DFT results

ZrNiCuAl in No. 187, hafnium-for-zirconium substitution (8-fold site), 1 in every 8 substituted by HSE06 -> DOS near EF (about ±0.4 eV) 0.436 states/eV per atom
Ti5S4 in No. 87 by SOGGA -> DOS near EF (about ±0.4 eV) 0.755 states/eV per atom
Ca4Ag4Te4I3Cl in Cm by r2SCAN+D3(BJ) -> mean separation ⟨d⟩ between iodine and its 3 closest neighbors 3.141 Å, mean separation ⟨d⟩ between chlorine and its 3 closest neighbors 2.808 Å
Mn4Ni5PdCu2 in No. 107 by GGA-PBEsol -> magnetization M 1.45 μB/atom
MgMnRhPt in No. 216, (110) slab, 4.3 Å thin film by HSE06 (remark: doubtful) -> E_vac − EF 4.15 eV
Sb4SeTe5 in Imm2, (100) surface, 8.7 Å film by r²SCAN -> mean NN distance 2.782 Å, distance between the top and bottom atomic planes of the slab 7.603 Å, shortest interatomic distance d_min 2.543 Å
Ca2Ag in No. 139, (100) slab, 5.5 Å thin film by HISS (remark: doubtful: it includes the strain energy of another functional's geometry) -> E_surf 0.68 J/m2
Be2H3BO5 in P1 by HSE12s -> calculated band gap 7.80 eV
AuCu4 in No. 87, (110) slab, 8.3 Å thin film by EAM (force field) -> E_surf 1.64 J/m2 [measured: Cu0.8Au0.2 (alloy): mean surface energy 1.16 J/m² (1123 K)]
GeTe in No. 156, 2D form, 3 ML by MS0 (remark: doubtful) -> VBM depth below vacuum 4.83 eV
In7NP6 in Cm, As substituting for P (site 3 of 3), 1 in 12 by HISS -> calculated max. energy gap near EF 0.815 eV, calculated ε(lowest unoccupied) − ε(highest occupied) 0.815 eV
CuP2 in P21/c, (001) surface, 6.9 Å film by GGA-PBEsol -> E_vac − EF 5.27 eV
TiSn3S6Te2 in No. 156, phosphorus-for-sulfur substitution (site 3 of 6), 1 in every 24 substituted by r2SCAN+D3(BJ) -> ΔE_sub 1.79 eV
Sc3AsS2 in No. 164 by r²SCAN -> formation energy from the elements -1.98 eV/atom
SrNi2ZnF8 in No. 65, (100) slab, 10.2 Å thin film by WC -> largest on-site spin moment 1.696 μB
V3CrAl2C2 in No. 156, (11-20) slab, 7.2 Å thin film by GGA-PBEsol -> DOS near EF (about ±0.2 eV) 0.768 states/eV per atom
Mn6Ge2P in P-62m, (10-10) surface, 21.9 Å film by r2SCAN+rVV10 -> E_vac − EF 4.34 eV
orthorhombic-I HfO2 in No. 61, (010) slab, 10.0 Å thin film by GGA-PBEsol -> electron affinity χ 3.32 eV [measured: HfO2 (phase not stated): electron affinity 2.5 eV]
ScPt2Ga7 in No. 139, neutral gallium vacancy (4-fold site), periodic cell with 30 atoms by GGA-PBEsol -> DOS near EF (about ±0.4 eV) 0.337 states/eV per atom
MgYAu2 in No. 123 by GGA-PBEsol -> bulk elastic modulus 89 GPa
Nb2W2Ge3Si5 in No. 25 by TM -> DOS near EF (about ±0.4 eV) 0.271 states/eV per atom
scheelite-type YVO4 in I41/a by PET-MAD-S 1.6 (machine-learned potential) -> bulk elastic modulus 148 GPa [measured: bulk modulus 138 GPa (powder, high-pressure XRD)]
Nb4AlGeC2 in No. 187 by r2SCAN+D3(BJ)-ATM -> formation energy from the elements -0.62 eV/atom
Ca2Ni2Ga3 in No. 12, (100) slab, 13.4 Å thin film by GGA-PBEsol -> E_surf 1.10 J/m2